{"formula": "ordered Sn₀.₅Ge₀.₅O₂", "sg": "Cmmm, no. 65", "case": "+1.5% biaxial strain in the (001) plane", "xc": "rigid-ion Morse (force field)", "volume per atom [A^3/atom]": 11}
{"formula": "TiSiC₂", "sg": "P4̄m2, no. 115", "case": "+2.4% uniaxial strain along [100]", "xc": "PET-OMAD-S (machine-learned potential)", "volume per atom [A^3/atom]": 12}
{"formula": "Al₃BSbAs₃", "sg": "Amm2, no. 38", "xc": "SevenNet-0 (machine-learned potential)", "volume per atom [A^3/atom]": 22}
{"formula": "AgAlS₂", "sg": "P3m1, no. 156", "xc": "PET-OMAD-S (machine-learned potential)", "volume per atom [A^3/atom]": 18, "observed": "volume = 18.14 Å³/atom (diffraction)"}
{"formula": "Ta₂Au₃", "sg": "Fmmm, no. 69", "xc": "DFT-HSE06", "volume per atom [A^3/atom]": 17}
{"formula": "ordered Sn₀.₃Ge₀.₃Si₀.₄", "sg": "R3m, no. 160", "xc": "PET-OMat-S (machine-learned potential)", "volume per atom [A^3/atom]": 26}
{"formula": "ZrTe2", "sg": "R-3m", "case": "+0.5% biaxial strain in the (0001) plane", "xc": "r2SCAN+D3(BJ)", "volume per atom [A^3/atom]": 32}
{"formula": "AgHg₂InS₄", "sg": "I4̄2m, no. 121", "case": "+2% uniaxial strain along [001]", "xc": "DFT (LDA)", "volume per atom [A^3/atom]": 24}
{"formula": "In₅N₂AsSb₂", "sg": "Cm, no. 8", "xc": "HISS", "volume per atom [A^3/atom]": 24}
{"formula": "chalcopyrite CuGaTe₂", "xc": "PBEsol+D3(BJ)", "volume per atom [A^3/atom]": 26}
{"formula": "Fe₅Ni", "sg": "P4/mmm, no. 123", "case": "-3% uniaxial strain along [001]", "xc": "HISS", "remark": "not the ground state", "volume per atom [A^3/atom]": 12}
{"formula": "NbW", "sg": "Cmmm, no. 65", "xc": "CHGNet 0.3.0 (machine-learned potential)", "volume per atom [A^3/atom]": 17}
{"formula": "BaSrBiF", "sg": "P4/nmm, no. 129", "xc": "r2SCAN+D4", "volume per atom [A^3/atom]": 33}
{"formula": "Mg2Ge4Te2SSe3", "sg": "Cm", "xc": "DFT-r2SCAN", "volume per atom [A^3/atom]": 24}
{"formula": "SrMgBiH", "sg": "P4/nmm", "xc": "vdW-DF3-opt1", "volume per atom [A^3/atom]": 23}
{"formula": "Ca₃Cd₂", "sg": "Immm, no. 71", "xc": "HISS", "volume per atom [A^3/atom]": 33}
{"formula": "SrRuO3", "sg": "I4/mcm", "case": "+0.5% biaxial strain in the (110) plane", "xc": "DFT-PBEsol", "volume per atom [A^3/atom]": 12, "observed": "unstrained SrRuO3 (Pnma): volume = 12.08 Å³/atom (diffraction)"}
{"formula": "BeLiAgGeS4", "sg": "I-4", "xc": "DFT (LDA)", "volume per atom [A^3/atom]": 18}
{"formula": "Al₄TeSeS₂Br₄", "sg": "P1, no. 1", "xc": "optB88-vdW", "volume per atom [A^3/atom]": 29}
{"formula": "Ga₂Se₂Te", "sg": "I4₁md, no. 109", "case": "-4.5% biaxial strain in the (110) plane", "xc": "TPSS", "volume per atom [A^3/atom]": 28, "observed": "unstrained Ga2Se2Te (I41md): volume = 28.26 Å³/atom (diffraction)"}
{"formula": "LaScMo₁₀", "sg": "I4/mmm, no. 139", "xc": "r2SCAN+D3(BJ)-ATM", "volume per atom [A^3/atom]": 17}
{"formula": "Co3Al2", "sg": "R-3m", "xc": "r2SCAN+rVV10", "volume per atom [A^3/atom]": 13}
{"formula": "NaAlS₂", "sg": "C2/c, no. 15", "xc": "DFT-PBEsol", "volume per atom [A^3/atom]": 21}
{"formula": "WTiSi₃C₅", "sg": "P3m1, no. 156", "xc": "HISS", "volume per atom [A^3/atom]": 11}